DFT results

Sr2ZrRuO6 in P4/mmm; DFT-LDA; electronic DOS in a window of about ±0.2 eV centered on the Fermi energy 0.430 states/eV per atom; max. atomic spin moment m_s 0.000 Bohr magnetons
ordered Sc0.75Al0.25N in P-6m2; GGA-PBEsol; density 3.637 g/cm3; average nearest-neighbor distance 2.092 Å; a-axis lattice constant 3.626 Å; unit-cell parameter c 8.738 Å; avg. NN distance at the Sc site (4 neighbors) 2.112 Å
Ga4TeSeS2 in P3m1, (0001) biaxial strain, ε = +0.8%; PBE+D3(BJ) (remark: without LO-TO splitting); highest phonon wavenumber at q = 0 (without LO–TO splitting) 322 cm-1
Ti2Pt2GeSi in P-4m2, +1.5% (001) biaxial strain, out-of-plane dimension fixed; PW91; strain energy 8.373 meV atom⁻¹; avg. in-plane stress (+ = tension) 4.931 GPa
SnGe7Si4 in P3m1, (0001) biaxial strain, ε = +2%; GGA-PBEsol; (0001) out-of-plane strain -0.694 %
CdI2, sheet, +1.5% biaxial strain in its plane; WC; calculated energy gap 2.59 eV
CuPt-ordered In0.5Ga0.5Sb, +2% (0001) biaxial strain, out-of-plane dimension fixed; PBEsol+D3(BJ); calculated energy gap 0.00 eV; vs expt.: unstrained In0.5Ga0.5Sb (alloy, F-43m): band gap = 0.34 eV
lanthanum dititanate (La2Ti2O7) in Cmc21, -3.6% [010] uniaxial strain, lateral dimensions fixed; GGA-PBEsol; average nearest-neighbor distance 1.961 Å; min. O–1NN distance 1.776 Å; longest center-to-vertex distance in the O coordination polyhedron 1.976 Å
8H-silicon carbide, uniaxial [1-100] strain of +0.5%; HSE06@PBE; calculated E_g^dir 3.872 eV; vs expt.: unstrained SiC (3C, F-43m): smallest direct gap = 6.0 eV (298 K)
C4Si in R-3m; PET-OMat-S (machine-learned potential); Voigt–Reuss–Hill shear modulus 257.7 GPa; E_Hill 591.4 GPa; second-order elastic constant C11 602.9 GPa; second-order elastic constant C12 93.26 GPa; second-order elastic constant C13 91.51 GPa; second-order elastic constant C33 771.3 GPa
Rb3K2Mn3O6 in I-42d; r²SCAN; max. atomic spin moment m_s 4.290 Bohr magnetons
ordered In0.5Ga0.5N in P3m1, uniaxial [0001] strain of +1%; GLLB-SC; calculated energy gap 0.84 eV; vs expt.: In0.5Ga0.5N (alloy, wurtzite, P63mc): band gap = 1.75 eV (film, 295 K, optical absorption)
Li4MnCo3O8 in R-3m, (0001) biaxial strain, ε = -2%; GGA-PBE; (0001) out-of-plane strain 1.221 %
4H-gold in P63/mmc; DFT-LDA (remark: without LO-TO splitting); highest phonon wavenumber at q = 0 (without LO–TO splitting) 155 cm-1
AgSi4 in Fmmm; PET-MAD-S 1.6 (machine-learned potential); Voigt–Reuss–Hill shear modulus 25.97 GPa; E_Hill 71.24 GPa; highest zone-center phonon frequency of the computed cell 469.9 cm-1; Poisson's ratio ν_H in the Hill approximation 0.372; speed of sound (longitudinal, polycrystalline) 5.571 km s⁻¹; speed of sound (shear waves, polycrystal) 2.518 km s⁻¹
cubic niobium monocarbide; AM05; electronic DOS in a window of about ±0.2 eV centered on the Fermi energy 0.357 states/eV per atom; mean magnitude of the group velocity on the Fermi surface 8.275 10⁵ m/s; Voigt–Reuss–Hill shear modulus 219.8 GPa; E_Hill 538.4 GPa; second-order elastic constant C11 731.0 GPa; second-order elastic constant C12 124.0 GPa; vs expt.: shear modulus = 198 GPa (room-temperature experiment of Brown et al. 1966), Young's modulus = 580 GPa, C11 = 620 GPa (rock salt, single crystal), C12 = 200 GPa (rock salt, single crystal)
HfTi2MoN4 in P4/mmm; GGA-PBEsol; a-axis lattice constant 3.054 Å; unit-cell parameter c 8.631 Å; density 8.789 g/cm3; average nearest-neighbor distance 2.106 Å
TiNb3Ru6Al2 in P-3m1; PET-OMat-S (machine-learned potential); formation energy per atom -0.56 eV atom⁻¹
LiGaSiO4 in C2/m, at 8 GPa; GGA-PBEsol; calculated energy gap 4.01 eV
Pb7S6Se in R3m; MS2; calculated energy gap 1.05 eV
ScB3N4 in Pmm2, cell parameters taken from AlB3N4; WC; calculated energy gap 0.00 eV
Ir5Co3Al8 in Amm2, (100) biaxial strain, ε = +2%; DFT-LDA; V/N 12.7 A^3/atom
anticotunnite sodium sulphide; PET-OMAD-S (machine-learned potential); ΔE relative to Fm-3m 27.90 meV atom⁻¹
ordered In0.2Ga0.8Sb in R3m, uniaxial [0001] strain of -1%; DFT-LDA; strain energy 0.865 meV atom⁻¹; applied uniaxial stress (σ > 0 for tension) -0.898 GPa